Within PBEsol, Cs2Sb2OTe3 in P1 is found to have a volume of 38.1 Å³ per atom.
TaNbPd2 in P4/mmm was studied in HSE12s, where its calculated band gap equals 0.00 eV.
CaAl2C2 in P-3m1 (at a pressure of 2 GPa) was studied in r2SCAN (remark: without LO-TO splitting), where its highest zone-center phonon frequency equals 610 cm⁻¹.
Cs2KOCl in P4/mmm was studied in SevenNet-l3i5 (machine-learned potential), where its shear modulus (Hill average) equals 6.33 GPa, its Young's modulus (Hill average) equals 16.65 GPa, its elastic constant C11 equals 28.53 GPa, its elastic constant C12 equals 7.47 GPa, its elastic constant C13 equals 6.76 GPa and its elastic constant C33 equals 36.41 GPa.
Within CAM-B3LYP, Ba2LiAuO4 in P4/mmm is found to have a calculated smallest direct gap of 5.700 eV, a shear modulus (Hill average) of 24.63 GPa, a Young's modulus (Hill average) of 67.45 GPa, a Poisson's ratio (Hill average) of 0.369, a longitudinal speed of sound in a polycrystal of 4.127 km/s and a transverse speed of sound in a polycrystal of 1.878 km/s.
Ti2SnN in R-3m was studied in HSE06, where its formation energy equals -1.09 eV per atom.
Within PBEsol, Ca4GaSn in P4/mmm is found to have an elastic constant C33 of 55.14 GPa, an elastic constant C44 of 11.52 GPa, a Drude plasma energy (mean over directions) of 2.041 eV, a Drude plasma energy (in the basal plane) of 2.377 eV, a Drude plasma energy (along c) of 1.098 eV and a resistivity times mean free path, ρλ (mean over directions) of 26.79 10⁻¹⁶ Ω m².
Within r2SCAN, TiAs2S6 in R3 is found to have a calculated band gap of 1.53 eV.
Within PBEsol+D3(BJ), AgIn in P-1 (remark: doubtful: it relaxed to a cell whose proportions differ from the given one's by over 8%) is found to have a density of states within about 0.2 eV of the Fermi level of 0.260 states/eV per atom and a mean Fermi velocity of 9.284 10⁵ m/s.
In experiments on unstrained NiWO4 (monoclinic wolframite, P2/c), the highest zone-centre phonon is 892 cm⁻¹ (single crystal, 300 K, polarized Raman scattering). Within HSE06, wolframite nickel(II) tungstate (biaxially strained by -3% in the (100) plane) (remark: not the ground state; without LO-TO splitting) is found to have a highest zone-center phonon frequency of 926 cm⁻¹.
AlSiP in R3m was studied in PBEsol, where its volume equals 20.4 Å³ per atom.
Within PBEsol, Ir2MgAl in P4/mmm is found to have a volume of 13.9 Å³ per atom.
Within PBEsol, CdZn2In2O6 in R3m (at 10 GPa) (remark: without LO-TO splitting) is found to have a highest zone-center phonon frequency of 727 cm⁻¹.
CsCl-type H4NF was studied in HSE06, where its calculated smallest direct gap equals 8.595 eV.
SnGe2O6 in P-31m was studied in PBEsol, where its bulk modulus equals 213 GPa.
ordered Hf0.5Zr0.5Ni in Amm2 was studied in SevenNet-l3i5 (machine-learned potential), where its bulk modulus equals 128 GPa.
Within EAM (force field), Ti in P6/mmm (remark: without LO-TO splitting) is found to have a highest zone-center phonon frequency of 285 cm⁻¹.
Within r²SCAN+D3(BJ)-ATM, In4N2PSb in P3m1 is found to have a volume of 21.8 Å³ per atom.
TiBiS2 in P-6m2 was studied in HSE06, where its calculated band gap equals 0.00 eV.
ordered Ta0.5Nb0.5Mo in Pm was studied in PBEsol, where its lowest optical phonon at the zone centre (negative if imaginary) equals 153.5 cm⁻¹, its electron-phonon coupling constant λ equals 0.292 and its electrons' mean free path at 300 K equals 13.62 nm.
ScNbV2P2 in I4mm was studied in r2SCAN, where its formation energy equals -1.09 eV per atom.
As measured, KCuC2 (P42/mmc) has a volume of 22.92 Å³/atom (diffraction). Within PBEsol, KCuC2 in C2/m (remark: doubtful: it relaxed to a cell whose proportions differ from the given one's by over 8%) is found to have a volume of 21.9 Å³ per atom.
ZrCoZn in Cmcm was studied in HSE06, where its formation energy equals -0.15 eV per atom.
In the lab, MgSiN2 (Pna21) shows a smallest direct gap of 6.35 eV (film, optical transmittance). chalcopyrite MgSiN2 in I-42d was studied in evGW0@PBEsol, where its calculated smallest direct gap equals 5.121 eV.